r²SCAN+rVV10 run on Sc₂Mn₄Al₃C₃ (C2/c) finished: calculated bandgap = 0.00 eV
r²SCAN+rVV10 run on SrCdO₂ (R3̄m) finished: mean atomic volume = 14.7 Å³ per atom
DFT-r2SCAN run on SrZnOSe (P6₃mc) finished: heat of formation = -2.01 eV per atom
DFT-r2SCAN run on chalcopyrite magnesium silicon phosphide (I4̄2d) finished: ρ = 2.28 g/cm3, decomposition energy (negative if stable) = -77 meV atom⁻¹, atomisation energy per atom = 3.81 eV per atom; vs experimental value: density = 2.3 g/cm³ (chalcopyrite, 298 K, X-ray)
DFT-r2SCAN run on Ti₂Sn₃ (Cmce) finished: heat of formation = -0.30 eV per atom
r²SCAN+rVV10 run on Rb₂GeTeO₆ (R3) finished: heat of formation = -1.67 eV per atom
r²SCAN+rVV10 run on IrNb₉Se₂₀ (P1̄) finished: mean atomic volume = 22.1 Å³ per atom
DFT-PBEsol run on CuTa₂Te₄ (P2₁/m) finished: incompressibility = 71 GPa
DFT-r2SCAN run on Hf₃₆PdSi₁₇C₁₈ (P6̄m2), no spin finished: calculated bandgap = 0.00 eV
DFT-r2SCAN run on Hf₃₆RhSn₁₈P₁₇ (P3̄m1) finished: net spin moment = 0.00 Bohr magnetons per atom
DFT-r2SCAN run on ZrTe5 (Cmcm) finished: heat of formation = -0.58 eV per atom
r²SCAN+rVV10 run on Ca5Bi3O (I4/mcm) finished: mean atomic volume = 28.1 Å³ per atom
DFT-r2SCAN run on Nb3W2B6 (Cmmm) finished: mean atomic volume = 10.4 Å³ per atom
DFT-r2SCAN run on Sc2GaS (Cmcm) finished: shear modulus μ = 60 GPa, Young modulus = 148 GPa
DFT-r2SCAN run on V₆NiSi (Pm3̄) finished: shear modulus μ = 101 GPa, Young modulus = 260 GPa
DFT-r2SCAN run on fluorite-type cobalt disilicide (Fm3̄m), interstitial Zn atom (remark: with one Co atom pushed out of its site, with the framework broken) finished: binding energy E_b of one inserted Zn atom = -1.61 eV
r²SCAN+rVV10 run on Sr₃NiZn₂ (010) (Pnma), no spin finished: vacuum work function = 2.77 eV
BEEF-vdW, on RPBE's structures run on Fe₃Al₂Si (101̄2) (P3̄m1) finished: adsorption energy ΔE_H calculated with the BEEF-vdW functional = -0.58 eV, adsorption energy ΔE_S calculated with the BEEF-vdW functional = -2.39 eV, BEEF-vdW adsorption energy difference (H minus S) = 1.80 eV
HSE06+D3 run on Ag2GeS3 (Cmc21) finished: mean atomic volume = 21.5 Å³ per atom; vs experimental value: volume = 22.06 Å³/atom (diffraction)
DFT-r2SCAN run on Cu₈ScGa₇O₁₆ (130) (C2/m) finished: specific surface energy = 0.97 J/m²
DFT-HSE06 run on magnesium bromide (P3̄m1) finished: calculated minimum direct band gap = 5.58 eV; vs experimental value: band gap = 8.2 eV
DFT-r2SCAN run on La₂InTe (Cmcm) finished: shear modulus μ = 28 GPa, Young modulus = 70 GPa
DFT-HSE06 run on chalcopyrite zinc silicon arsenide finished: calculated bandgap = 1.79 eV; vs experimental value: band gap = 1.7 eV
DFT-HSE06 run on KLaO₂ (R3̄m) finished: calculated minimum direct band gap = 5.23 eV, calculated electronic band gap E_g with SOC included = 5.15 eV
r²SCAN+rVV10 run on CuCd₂GaTe₄ (I4̄), neutral Cu vacancy defect finished: M_tot(with vacancy) − M_tot(pristine) = 0.00 μB
r²SCAN+rVV10 run on La₂EuO₃ (P3̄m1) finished: mean atomic volume = 16.5 Å³ per atom
DFT-r2SCAN run on Ca₈Nb₇O₁₉(AsO₇)(O₂)₃ (P1) finished: net spin moment = 0.00 Bohr magnetons per atom
DFT-HSE06 run on Ca₂Ti₃O₈ (C2/m) finished: minimum swap energy ΔE_swap over pairs of unlike atoms = 2.59 eV
DFT-r2SCAN run on La₅N₄ (013) (Immm) finished: vacuum work function = 2.96 eV
r²SCAN+rVV10 run on CaPd2PH (Cmcm) finished: ρ = 6.50 g/cm3, decomposition energy (negative if stable) = 2 meV atom⁻¹, atomisation energy per atom = 4.20 eV per atom, DOS at E_F = 0.25 per eV per atom
DFT-r2SCAN run on Ti₃InO (Pm3̄m) finished: mean atomic volume = 14.8 Å³ per atom
DFT-HSE06 run on AgCuHgSnTe4 (I-4) finished: net spin moment = 0.00 Bohr magnetons per atom